DFT results

KPbVO4 (space group P-1)
functional: r2SCAN meta-GGA
volume: 17 Å³ per atom

Bi5O7I (space group C2/m)
functional: HSE06+D3
volume: 18 Å³ per atom
measured: volume 18.93 Å³/atom (diffraction)

Fr2Ba2SbAs (space group Pmma)
functional: r2SCAN meta-GGA
volume: 51 Å³ per atom

BaMgTe2 (space group I4/mcm)
functional: DFT (PBE)
volume: 34 Å³ per atom

NaBiO2 (space group P21/c)
functional: r2SCAN meta-GGA
volume: 19 Å³ per atom
measured: NaBiO2 (C2/c): volume 15.60 Å³/atom (diffraction)

Y2ZnSe4 (space group Fd-3m)
functional: r2SCAN meta-GGA
volume: 27 Å³ per atom

AlHSe (space group P-1)
functional: r2SCAN+rVV10
volume: 17 Å³ per atom

Rb3AgO2 (space group C2/c)
functional: r2SCAN meta-GGA
volume: 26 Å³ per atom
measured: Rb3AgO2 (P212121): volume 24.55 Å³/atom (diffraction)